First-principles data

Task: estimate the DFT-PBEsol result for Ba2 Fe1 Ru1 S6 (Fm-3m).
Answer: magnetic moment 0.55 μB/atom

Task: estimate the MACE-MPA-0 (machine-learned potential) result for Na1 Nb1 O6 Sc2 (R3).
Answer: shear modulus (Hill average) 57.22 GPa, Young's modulus (Hill average) 147.3 GPa, elastic constant C11 215.5 GPa, elastic constant C12 99.45 GPa, elastic constant C13 57.39 GPa and elastic constant C33 187.9 GPa

Q: What does DFT-HSE06 give for In5 Te6 (C2/m) (-3% equibiaxial strain in (010))?
A: The calculated band gap is 0.00 eV.

Q: What does rVV10 give for C32H30O8S2 (P-1) (at 1.5 GPa) (remark: without LO-TO splitting)?
A: The highest zone-center phonon is 3151 cm-1.

Q: What does DD-r2SCANH give for orthorhombic-I hafnium oxide (Pbca) (ε_[100] = +2%, uniaxial)?
A: The calculated smallest direct gap is 6.686 eV.
In the lab, unstrained HfO2 (monoclinic, P21/c) shows a smallest direct gap of 5.61 eV (powder, 300 K, diffuse reflectance).

Task: estimate the DFT-PBEsol result for gurimite (barium orthovanadate) (+1% equibiaxial strain in (0001)).
Answer: electron effective mass 1.94 m_e

Q: What does B3LYP give for B1 Cd2 F1 O3 (R-3c)?
A: The elastic constant C33 is 66.39 GPa, the elastic constant C44 is 2.71 GPa and the Poisson's ratio (Hill average) is 0.425.

Q: What does SG4 give for Ca3 O6 Sc2 (I4/mmm) (remark: without LO-TO splitting)?
A: The highest zone-center phonon is 709 cm-1.

Task: estimate the PET-MAD-S 1.6 (machine-learned potential) result for As2 Sb2 Ti1 Zr3 (P3m1) (ordered, space group P3m1, 20% unlike pairs).
Answer: volume 21.6 Å³/atom

Q: What does DFT-PBEsol give for C3 Ge1 Si2 (Cm) (+0.8% equibiaxial strain in (100)) (remark: doubtful)?
A: The electron effective mass is 0.39 m_e.

Task: estimate the DFT-r2SCAN result for magnesium hexafluorostannate (Fm-3m) (remark: doubtful).
Answer: hole mass (harmonic mean over directions) 2.801 m_e

Task: estimate the DFT (LDA) result for CuPt2IrAl4 (Cmmm).
Answer: density of states within about 0.2 eV of the Fermi level 0.368 states/eV per atom

Q: What does DFT-PBEsol give for C1 Cu1 N1 O1 (P63mc)?
A: The electron effective mass is 0.63 m_e.

Task: estimate the DFT-PBEsol result for Fe3 In1 Sn2 (P6/mmm) (pressure: 8 GPa).
Answer: density of states within about 0.4 eV of the Fermi level 0.583 states/eV per atom and largest spin moment on one atom 1.754 μB

Task: estimate the DFT (LDA) result for Y6FeBi2 (P-62m).
Answer: volume 25.8 Å³/atom

Q: What does r2SCAN+D3(BJ) give for titanium tritelluride (P21/m)?
A: The shortest distance from Te to its first shell of neighbours is 2.800 Å and the longest distance from Te to its first shell of neighbours is 3.276 Å.

Q: What does HSE06+D3 give for Hf2 Se7 Te1 Zr2 (Pm) (ε_[100] = +0.75%, uniaxial)?
A: The lattice constant a is 6.589 Å, the lattice constant b is 3.785 Å, the lattice constant c is 12.81 Å, the density is 6.343 g/cm³, the mean distance to the nearest neighbour is 2.683 Å and the shortest distance from Hf to its first shell of neighbours is 2.643 Å.

Task: estimate the MS1 result for Ge1 Si5 Sn2 (Ima2) (remark: doubtful: it includes the strain energy of another functional's geometry).
Answer: energy relative to the Amm2 order 8.174 meV/atom

Q: What does DFT-r2SCAN give for Ti4IrNi3 (R-3m)?
A: The lattice constant a is 4.261 Å, the lattice constant c is 20.97 Å, the density is 8.456 g/cm³, the mean distance to the nearest neighbour is 2.558 Å, the shortest distance from Ir to its first shell of neighbours is 2.645 Å and the longest distance from Ir to its first shell of neighbours is 2.933 Å.

Q: What does GAM give for Br4 P3 Sb1 Zn4 (Cm)?
A: The calculated band gap is 0.54 eV.

Q: What does DFT-PBEsol give for Cu3 Ni1 Ti2 (Cmmm)?
A: The lowest optical phonon at the zone centre (negative if imaginary) is 77.64 cm⁻¹.

Q: What does DFT-r2SCAN give for Ce2 In8 Pd1 (P4/mmm)?
A: The density of states within about 0.4 eV of the Fermi level is 0.638 states/eV per atom, the spin polarisation near the Fermi level is 35.00 % and the largest spin moment on one atom is 0.897 μB.

Q: What does PET-OMat-S (machine-learned potential) give for MnCo3Al2 (P-3m1) (+3% uniaxial strain along [0001], other dimensions held)?
A: The energy relative to the unstrained cell is 10.68 meV/atom and the uniaxial stress, positive in tension is 9.384 GPa.

Task: estimate the DFT-r2SCAN result for double perovskite Ba2MgMoO6.
Answer: calculated band gap 2.48 eV
In experiments on it, the band gap is 2.7 eV (powder, diffuse reflectance).